h-boron nitride by HSE06 → calculated energy gap 4.8 eV [lab value: band gap = 5.9 eV (hexagonal, direct)]
AlInP₂ [P3m1, trigonal] by LDA → calculated energy gap 1.3 eV [lab value: Al0.5In0.5P (alloy, F-43m): smallest direct gap = 2.69 eV (film, 5 K)]
ZnCaO₂ [R3m, rhombohedral] by HSE06@PBE → calculated energy gap 3.2 eV
Zn₂CdP₂ [P4̄2m, tetragonal] by mBJ → calculated energy gap 0.2 eV
Bi₃Tl₂LiSe₆ [C2/m, monoclinic], ε_biax = +1.5% in the (010) plane by HSE06@PBE → calculated energy gap 0.8 eV
InB₂N₃ [Fmm2, orthorhombic] by LDA → calculated energy gap 1.7 eV
CdZn2O3 [I-4m2], +1.5% biaxial strain in the (001) plane by LDA (remark: doubtful: the gap is so narrow that the bands may be crossed or inverted) → calculated energy gap 0.1 eV
ZrHf₃Se₈ [C2/m, monoclinic], +2% equibiaxial strain in (100), other strain components zero by r2SCAN+rVV10 → calculated energy gap 0.8 eV
cadmium(II) fluoride (CdF₂) [P4₂/mnm, tetragonal] by PW91 → calculated energy gap 2.9 eV [lab value: CdF2 (Fm-3m): band gap = 8.0 eV (approximate)]
WMoS2Se2 [P-6m2], -3.6% biaxial strain in the (0001) plane, other dimensions held by HSE06@PBE → calculated energy gap 1.4 eV [lab value: WMoS2Se2 (alloy, P63/mmc): optical gap = 1.74 eV (nanostructure, UV-Vis absorbance)]
NiTiSi₂ [P4/mmm, tetragonal], ε_biax = +3% in the (001) plane by r2SCAN → calculated energy gap 0.0 eV
sodium chromium oxide (NaCrO₂) [C2/m, monoclinic] by HSEsol → calculated energy gap 4.6 eV